At the GGA-PBE level, InTiCN in R3m shows a calculated smallest direct gap of 0.851 eV. At the EAM (force field) level, monoclinic AgCuAl3 in Cm (uniaxial strain ε = +0.8% along [100]) (remark: doubtful: it relaxed to a cell whose proportions differ from the given one's by over 8%) shows an elastic strain energy of 0.375 meV per atom and a tension-positive uniaxial stress of 0.925 GPa. According to GGA-PBEsol, PtNi3Si4 in Pm has a distance from platinum to the closest atom in its first coordination shell of 2.366 Å and a d_max from Pt to its first coordination shell of 2.751 Å. At the PBE0@PBE level, monoclinic SnGeSiS6 in Cc shows a calculated E_gap of 3.4 eV. According to DFT-LDA, trigonal InAlN2 in P3m1 (-2% (10-10) biaxial strain) has a volume of 12 Å^3/atom. At the GGA-PBEsol level, orthorhombic FePd2Pt in Pmmm (uniaxial strain ε = +0.8% along [010]) shows an electronic density of states near the Fermi level (within about 0.2 eV) of 0.973 states/eV per atom, a mean Fermi velocity ⟨vF⟩ of 3.196 10⁵ m/s, an electron spin polarization in an energy window around EF of -31.61 %, a highest spin moment of any atom of 3.108 μB, an elastic strain energy of 0.379 meV per atom and a tension-positive uniaxial stress of 1.115 GPa. At the HSE06@PBE level, rutile SnO2 (-1.6% (001) biaxial strain) shows a calculated smallest direct gap of 2.894 eV. Experimentally, SnO2 (P42/mnm) has a band gap of 3.6 eV (n-type). At the DFT-LDA level, rhombohedral SiGe in R-3m (-1% (11-20) biaxial strain) (remark: without LO-TO splitting) shows a highest Γ-point phonon frequency of 490 cm^-1. Measurements on Si0.5Ge0.5 (diamond-type random alloy, Fd-3m) find a highest zone-centre phonon of 490 cm⁻¹ (film, 300 K, Raman scattering). According to WC, cubic MoSTe in F-43m has a volume of 22 Å^3/atom. At the GGA-PBEsol level, trigonal Cd5ZnS6 in P3m1 (+1% (0001) biaxial strain, out-of-plane dimension fixed) (remark: without LO-TO splitting) shows a highest Γ-point phonon frequency of 313 cm^-1. According to GGA-PBEsol, CdB2ZrO6 in R-3 (+2% biaxial strain in the (0001) plane, other dimensions held) has an orientationally averaged effective hole mass (harmonic average) of 1.221 m_e, an elastic strain energy of 10.38 meV per atom and an avg. in-plane stress (+ = tension) of 7.305 GPa. According to MACE-MPA-0 (machine-learned potential), orthorhombic BaGeO3 has a formation energy from the elements of -2.4 eV atom⁻¹.